Simulation summary

GGA-PBEsol run on ordered W0.5Mo0.5O3 (P4cc), -0.5% isotropic strain within the (100) plane (remark: without LO-TO splitting) finished: maximum zone-center phonon frequency (no LO-TO splitting) = 1037 cm-1
Stillinger-Weber (force field) run on ordered Hg0.5Zn0.5Te (P-4m2), +1.5% isotropic strain within the (110) plane (remark: without LO-TO splitting) finished: maximum zone-center phonon frequency (no LO-TO splitting) = 258 cm-1
GGA-PBE run on GaN (P63/mmc), on the lattice of AlN (remark: without LO-TO splitting) finished: maximum zone-center phonon frequency (no LO-TO splitting) = 664 cm-1 [measured: unstrained GaN (F-43m): highest zone-centre phonon 552 cm⁻¹]
PET-OMAD-S (machine-learned potential) run on ZrTiC2 (R-3m) (remark: without LO-TO splitting) finished: maximum zone-center phonon frequency (no LO-TO splitting) = 691 cm-1
rigid-ion Morse (force field) run on ordered Ba0.5Ca0.5SnO3 (P4/mmm) (remark: without LO-TO splitting) finished: maximum zone-center phonon frequency (no LO-TO splitting) = 800 cm-1
PET-OMat-S (machine-learned potential) run on hcp Rh, uniaxial strain ε = +1.6% along [11-20] (remark: without LO-TO splitting) finished: maximum zone-center phonon frequency (no LO-TO splitting) = 246 cm-1
LDA run on ZrN (P63/mmc), uniaxial strain ε = +1% along [0001] (remark: without LO-TO splitting) finished: maximum zone-center phonon frequency (no LO-TO splitting) = 460 cm-1
EAM (force field) run on Cu8PdMg3 (P-4m2) (remark: without LO-TO splitting) finished: maximum zone-center phonon frequency (no LO-TO splitting) = 315 cm-1
CHGNet 0.3.0 (machine-learned potential) run on hcp La (remark: without LO-TO splitting) finished: maximum zone-center phonon frequency (no LO-TO splitting) = 53 cm-1
SevenNet-0 (machine-learned potential) run on AlScGaInSe6 (R3) (remark: without LO-TO splitting) finished: maximum zone-center phonon frequency (no LO-TO splitting) = 263 cm-1
EAM (force field) run on AgTi2 (I4/mmm), uniaxial strain ε = +1.5% along [110] (remark: without LO-TO splitting) finished: maximum zone-center phonon frequency (no LO-TO splitting) = 242 cm-1
GGA-PBEsol run on GaCu3N (Pm-3m) (remark: without LO-TO splitting) finished: maximum zone-center phonon frequency (no LO-TO splitting) = 520 cm-1
RPBE run on InP, -1.5% isotropic strain within the (001) plane (remark: without LO-TO splitting) finished: maximum zone-center phonon frequency (no LO-TO splitting) = 282 cm-1 [measured: unstrained InP (zinc blende (B3), F-43m): highest zone-centre phonon 306.9 cm⁻¹ (confocal micro-Raman)]
PET-OMat-S (machine-learned potential) run on VZrSr2O6 (P4/mmm) (remark: without LO-TO splitting) finished: maximum zone-center phonon frequency (no LO-TO splitting) = 789 cm-1
vdW-DF-cx run on Sr3RbAsSe2 (P4/mmm) (remark: without LO-TO splitting) finished: maximum zone-center phonon frequency (no LO-TO splitting) = 190 cm-1
GGA-PBEsol run on Cs2TlNiF6 (Fm-3m) (remark: without LO-TO splitting) finished: maximum zone-center phonon frequency (no LO-TO splitting) = 436 cm-1